Simulation summary

formula & symmetry & theory & volume [Å³/atom] & experiment \\
\hline
fluorite-type copper dialuminide & - & r2SCAN+rVV10 & 16 & CuAl2 (I4/mcm): volume 14.96 Å³/atom (diffraction) \\
Pd2CuGa & Cmcm & r2SCAN & 14 & - \\